{"compound": "Mg2Hg2OF6", "space_group": "Pmmn, #59", "method": "SevenNet-l3i5 (machine-learned potential)", "remark": "without LO-TO splitting", "highest zone-center phonon frequency [cm-1]": 519}
{"compound": "1T-HfS2", "space_group": "P-3m1", "method": "LDA", "remark": "without LO-TO splitting", "highest zone-center phonon frequency [cm-1]": 335, "expt.": "highest zone-centre phonon 337.4 cm⁻¹ (1T, single crystal, 300 K, Raman scattering)"}
{"compound": "Ca2ZrPbO6", "space_group": "P4/mmm, #123", "method": "SevenNet-l3i5 (machine-learned potential)", "remark": "without LO-TO splitting", "highest zone-center phonon frequency [cm-1]": 733}
{"compound": "GaAlNSb", "space_group": "P3m1", "method": "GGA-PBEsol", "remark": "without LO-TO splitting", "highest zone-center phonon frequency [cm-1]": 613}
{"compound": "ordered GaP0.5As0.5", "space_group": "P3m1, #156", "system": "using the In2PAs cell parameters", "method": "SevenNet-0 (machine-learned potential)", "remark": "without LO-TO splitting", "highest zone-center phonon frequency [cm-1]": 277}
{"compound": "rocksalt caesium iodide", "system": "-3% (001) biaxial strain", "method": "r²SCAN", "remark": "without LO-TO splitting", "highest zone-center phonon frequency [cm-1]": 78, "expt.": "unstrained CsI (Pm-3m): highest zone-centre phonon 63.71 cm⁻¹ (measured phonon dispersion)"}
{"compound": "B3P2As", "space_group": "Imm2, #44", "method": "PET-OMat-S+D3(BJ) (machine-learned potential)", "remark": "without LO-TO splitting", "highest zone-center phonon frequency [cm-1]": 810}
{"compound": "ordered W0.375Mo0.625", "space_group": "P2/m, #10", "method": "EAM (force field)", "remark": "without LO-TO splitting", "highest zone-center phonon frequency [cm-1]": 275}
{"compound": "ordered In0.5Ga0.5Sb", "space_group": "P3m1, #156", "method": "r²SCAN+rVV10", "remark": "without LO-TO splitting", "highest zone-center phonon frequency [cm-1]": 211}
{"compound": "rhombohedral Sb", "space_group": "R-3m", "system": "+2.4% biaxial strain in the (0001) plane", "method": "PET-OMat-S (machine-learned potential)", "remark": "without LO-TO splitting", "highest zone-center phonon frequency [cm-1]": 146, "expt.": "unstrained Sb (R-3m): highest zone-centre phonon 155.8 cm⁻¹ (single crystal, 7 K, femtosecond pump-probe reflectivity)"}
{"compound": "hcp nickel", "space_group": "P6_3/mmc, #194", "system": "(11-20) plane strained biaxially by -2.4%, remaining dimensions unchanged", "method": "ADP (force field)", "remark": "without LO-TO splitting", "highest zone-center phonon frequency [cm-1]": 348}
{"compound": "Mg2SSe", "space_group": "P-4m2", "system": "+2% biaxial strain in the (001) plane, other dimensions held", "method": "GGA-PBEsol", "remark": "without LO-TO splitting", "highest zone-center phonon frequency [cm-1]": 308}